First-principles data

Formula; Symmetry; Case; lab value; Theory; Remark; Result
HfRb2IBr5; I4mm; applied [110]–[001] shear of +2.25%; -; GGA-PBEsol; -; calculated E_g (direct) 2.602 eV
Ca2SrNP; P4/mmm; -; -; HSE06 hybrid DFT; -; volume 22.4 Å³ per atom
Au2PtTi; Cmcm; -; -; GGA-PBEsol; -; "density of electronic states g(E) within roughly 0.2 eV on either side of the Fermi level 0.728 states/eV per atom; isotropic shear modulus μ (Hill approximation) 64.33 GPa; modulus of elasticity (Hill average) 174.3 GPa; Poisson's ratio (Hill) 0.355; polycrystalline longitudinal sound velocity 4.147 km s⁻¹; transverse acoustic velocity v_T in polycrystalline form 1.968 km s⁻¹"
HfCaNa2Te4; P2/m; under biaxial strain of -1.6% in the (001) plane; -; rev-vdW-DF2; -; volume 29.5 Å³ per atom
Mn3CrNb2; P4/mmm; -; -; r2SCAN meta-GGA; -; calculated band gap 0.00 eV
Y2InN; C2/m; -; -; r2SCAN meta-GGA; -; density of electronic states g(E) within roughly 0.4 eV on either side of the Fermi level 0.481 states/eV per atom
Cu2AuSbS4; I-42m; uniaxially strained by +2% along [001]; -; PET-MAD-S 1.6 (machine-learned potential); -; volume 20.7 Å³ per atom
Sn3Ge3Se2Te4; Cm; at p = 6 GPa; -; r²SCAN+rVV10; -; volume 25.0 Å³ per atom
AgSe2O5; C2/c; -; -; SevenNet-0+D3(BJ) (machine-learned potential); -; "isotropic shear modulus μ (Hill approximation) 9.14 GPa; modulus of elasticity (Hill average) 23.29 GPa; Poisson's ratio (Hill) 0.274"
ordered ZnS0.8Se0.2; Cm; -; -; SevenNet-0 (machine-learned potential); -; lowest zone-center optical phonon frequency (negative if imaginary) 72.83 1/cm
Al3GaC2O2; Fmm2; -0.8% uniaxial strain along [010]; -; PET-OMAD-S (machine-learned potential); -; volume 11.3 Å³ per atom
ordered Sn0.5Si0.5O2; I-4; under biaxial strain of +1.5% in the (001) plane; -; GGA-PBEsol; without LO-TO splitting; highest phonon wavenumber at q = 0 (without LO–TO splitting) 940 1/cm
Li2GeSe2Te; Imm2; under biaxial strain of -1.5% in the (001) plane; -; GGA-PBEsol; without LO-TO splitting; highest phonon wavenumber at q = 0 (without LO–TO splitting) 375 1/cm
PbO; P6_3/mmc; -; -; DFT-LDA; without LO-TO splitting; highest phonon wavenumber at q = 0 (without LO–TO splitting) 374 1/cm
InZnPtBa; R3m; uniaxially strained by +0.75% along [0001]; -; HSE12s+SOC; -; "density of electronic states g(E) within roughly 0.2 eV on either side of the Fermi level 0.454 states/eV per atom; average band velocity magnitude at E_F 5.203 10⁵ m/s"
InBP2; Pmc2_1; cell parameters taken from GaBP2; -; r2SCAN meta-GGA; -; "mean distance to the closest neighbouring atom 2.053 Å; average of the 4 shortest interatomic distances from the In site 2.406 Å"
Hf2Ge; I4/mcm; +1.5% uniaxial strain along [100]; -; PET-OMat-S (machine-learned potential); -; "ΔE vs. the undeformed cell 2.459 meV/atom; longitudinal stress in uniaxial tension (+) or compression (−) 2.782 GPa"
ordered AlAs0.25Sb0.75; P3m1; uniaxially strained by +3% along [0001]; -; HSE06 hybrid DFT; -; calculated band gap 0.90 eV
AgNa2RbO2; Pnnm; -; -; MACE-MPA-0 (machine-learned potential); -; incompressibility 33 GPa
hexagonal GaTe; P6_3/mmc; applied [11-20]–[1-100] shear of +1.8%; GaTe (P63/mmc): smallest direct gap = 1.45 eV (film, optical transmission); HSE06+D3(BJ); -; "calculated E_g (direct) 1.481 eV; ΔE vs. the undeformed cell 0.928 meV/atom; shear stress 0.601 GPa"
Zn3Au4Hf; P4/mmm; -; -; HSE06 hybrid DFT; -; density of electronic states g(E) within roughly 0.2 eV on either side of the Fermi level 0.336 states/eV per atom
Sc2O2S; P-3m1; -; Sc2O2S (P63/mmc): volume = 13.43 Å³/atom (diffraction); N12; -; volume 13.1 Å³ per atom
InRh2Y3; P4/mmm; -; -; PET-OMAD-S (machine-learned potential); -; incompressibility 83 GPa
Mn6InGaC2; Fm-3m; -1% uniaxial strain along [001]; -; PET-OMat-S (machine-learned potential); -; lowest zone-center optical phonon frequency (negative if imaginary) 121.9 1/cm